DFT results

Within DFT-r2SCAN, lanthanum lutetium aluminum oxide (La2LuAlO6) (C2/m) (under uniaxial strain of +1.6% in the [001] direction) is found to have a longest O bond length in the first coordination shell of 2.402 Å and a ⟨ε_⊥⟩ of -0.503 %. sodium platinum oxide (Na4PtO4) (I4/m) was studied in DFT-PBE, where its mean atomic volume equals 14 A^3/atom. Within DFT-PBEsol, a sheet of RuO2 is found to have an electronic density of states near the Fermi level (within about 0.2 eV) of 1.008 states/eV per atom. Within PBE+D3(BJ), MoSSe (P-6m2) (P-6m2 ordered phase, 30% dissimilar pairs) is found to have an a-axis lattice constant of 3.210 Å, a unit-cell parameter c of 12.40 Å, a calculated density of 6.211 g cm⁻³ and an average nearest-neighbor distance ⟨d_NN⟩ of 2.464 Å. Within DFT (LDA), Hf2Zr2S3Se5 (P3m1) (+2% (0001) biaxial strain) is found to have a mean atomic volume of 23 A^3/atom. Cu2PbNP (P4/mmm) (under 6 GPa) was studied in WC, where its mean atomic volume equals 15 A^3/atom. cobalt nickel arsenide (Co2NiAs3) (P63/mcm) was studied in DFT-PBE, where its maximum site-projected spin moment equals 0.000 Bohr magnetons. A free-standing 2D crystal of GeBi2Te4 (ε_biax = +6% in plane) was studied in DFT (LDA) (remark: doubtful), where its E_vac − E_F equals 5.8 eV. Within DFT-PBEsol, strontium titanium ruthenium oxide (Sr3TiRuO7) (I4mm) (-4.5% (110) biaxial strain) is found to have a magnetization M of 0.0 Bohr magnetons per atom. KNbO2S (P4mm) (+4.5% biaxial strain in (001), no Poisson relaxation) was studied in HSE06@PBE, where its calculated direct band gap equals 3.421 eV. Within PBEsol+U, chromium fluoride (CrF3) (R-3c) (non-spin-polarized) (remark: doubtful: it includes the strain energy of another functional's geometry) is found to have an energy relative to the FM-initialized state of 3256 meV per Cr atom. GeS (F-43m) was studied in DFT (LDA) (remark: doubtful: it includes the strain energy of another functional's geometry), where its energy per atom referenced to the Pnma structure equals 406.9 meV atom⁻¹. A free-standing 2D crystal of Sc2BiSbSe4Te2 (ε_biax = -2% in plane) was studied in DFT-r2SCAN, where its directionally averaged hole effective mass (harmonic mean) equals 0.416 m0. zirconium titanium iodide (ZrTiI8) (C2) (-0.5% (100) biaxial strain) was studied in r²SCAN+D3(BJ), where its a-axis lattice constant equals 13.56 Å, its lattice parameter b equals 8.234 Å, its unit-cell parameter c equals 6.986 Å, its calculated density equals 4.915 g cm⁻³, its average nearest-neighbor distance ⟨d_NN⟩ equals 2.716 Å and its shortest bond length from I to its first coordination sphere equals 2.574 Å. Within DFT-PBE, Y2CoGa8 intermetallic (P4/mmm) is found to have an a-axis lattice constant of 4.245 Å, a unit-cell parameter c of 11.15 Å, a calculated density of 6.567 g cm⁻³ and an average nearest-neighbor distance ⟨d_NN⟩ of 2.763 Å. In experiments on it, a = 4.249, c = 11.053 Å (tetragonal Ho2CoGa8 type, powder XRD). Zn7S4Se3 (R3m) (R3m order with 29% unlike pairs) was studied in DFT-r2SCAN, where its mean atomic volume equals 21 A^3/atom. Within DFT-PBE, TiMo2WTe8 (Pmm2) (+1.5% biaxial strain in the (010) plane) is found to have an electronic density of states near the Fermi level (within about 0.4 eV) of 0.389 states/eV per atom. In2PI (P-6m2) (under 1 GPa) was studied in DFT-HSE06, where its calculated direct band gap equals 0.890 eV. Within CHGNet 0.3.0 (machine-learned potential), sodium niobium oxide (NaNbO3) (Pm-3m) is found to have a mean atomic volume of 13 A^3/atom. Experimentally, NaNbO3 (Pm-3m) has a volume of 12.24 Å³/atom (diffraction). bismuth aluminum oxide (BiAlO3) (R3m) (-3% (0001) biaxial strain) was studied in DFT-PBE, where its directionally averaged hole effective mass (harmonic mean) equals 1.424 m0, its total energy per atom referenced to zero strain equals 25.40 meV atom⁻¹ and its average in-plane normal stress (+ tensile, − compressive) equals -12.06 GPa. Within DFT-PBE, SnO2 (P3121) is found to have an a-axis lattice constant of 5.480 Å, a unit-cell parameter c of 6.383 Å, a calculated density of 4.523 g cm⁻³, an average nearest-neighbor distance ⟨d_NN⟩ of 1.968 Å, a shortest bond length from O to its first coordination sphere of 1.968 Å and a longest O bond length in the first coordination shell of 1.976 Å. As measured, SnO2 (tetragonal, P42/mnm) has a density of 6.85 g/cm³ (298 K). tantalum tungsten silicide (TaWSi4) (Cmmm) was studied in PET-OMAD-S (machine-learned potential), where its formation enthalpy equals -0.5 eV per atom. Within revPBE, vanadium molybdenum oxide (VMoO5) (I4mm) is found to have a mean atomic volume of 17 A^3/atom. In the lab, VMoO5 (P4/n) shows a volume of 13.30 Å³/atom (diffraction). yttrium tantalum oxide (YTaO4) (P21) (+2.4% (001) biaxial strain) was studied in DFT-PBE, where its average in-plane normal stress (+ tensile, − compressive) equals 7.321 GPa. Within r²SCAN+rVV10, SnSi2Ge3 (Cc) is found to have a CBM effective mass of 0.27 m0. Within DFT-PBEsol, LiNbO3-type ZnGeO3 (R3c) (+2% (10-10) biaxial strain) is found to have a CBM effective mass of 0.21 m0. Within DFT-PBE, yttrium scandium nitride (YScN2) (P4/mmm) (under uniaxial strain of +0.8% in the [110] direction) is found to have a ⟨ε_⊥⟩ of -0.165 %. A free-standing 2D crystal of gallium sulfide (GaS) was studied in HSE06@PBE, where its ionization energy equals 6.8 eV. Within MACE-MPA-0+D3(BJ) (machine-learned potential), aluminum gallium nitride (Al5GaN6) (P3m1) is found to have a C44 of 99.14 GPa, a Poisson's ratio ν_H in the Hill approximation of 0.251, a Vickers hardness (empirical model) of 16.39 GPa, a longitudinal wave velocity of the polycrystalline aggregate of 9.308 km/s, a speed of sound (shear waves, polycrystal) of 5.367 km/s and an elastic Debye temperature θ_D of 807.6 K. Within GLLB-SC, HfSiC2 (R3m) (+1% (0001) biaxial strain) is found to have a calculated direct band gap of 2.537 eV. Within PET-OMat-S (machine-learned potential), wurtzite GaN (P63mc) is found to have a mean atomic volume of 12 A^3/atom. Experimentally, it has a volume of 11.52 Å³/atom (diffraction). magnesium cadmium gallium oxide (MgCdGa4O8) (F-43m) was studied in DFT-PBE, where its calculated direct band gap equals 2.158 eV.